Simulation summary

| Crystal | Space group | System | Method | Calculated Eg [eV] | experiment |
|---|---|---|---|---|---|
| cobalt zirconium hexafluoride (CoZrF6) | R-3, No. 148 | - | r2SCAN meta-GGA | 1.75 | - |
| cadmium diphosphide (CdP2) | I4122, No. 98 | - | GW (G0W0@PBEsol) | 1.16 | CdP2 (phase not stated): band gap = 1.93 eV (approximate) |
| N2ScY | C2/m, No. 12 | - | HISS | 1.56 | - |
| wolframite-type magnesium wolframate | - | under biaxial strain of -2% in the (001) plane | r2SCAN meta-GGA | 3.81 | unstrained MgWO4 (P2/c): band gap = 4.95 eV (77 K, excitation threshold of thermally stimulated luminescence) |
| InB3N4 | P-43m | - | SCAN | 3.86 | - |
| cuprite red copper oxide | - | [110] axis strained by +3%, remaining dimensions unchanged | PBEsol+D3(BJ) | 0.43 | unstrained Cu2O (cuprite, Pn-3m): band gap = 2.17 eV |
| ZnNbPt2 | P4/mmm | on the lattice of MgNbPt2 | LAK | 0.00 | - |
| Al2AsSb | P4/mmm, No. 123 | - | rev-vdW-DF2 | 0.00 | - |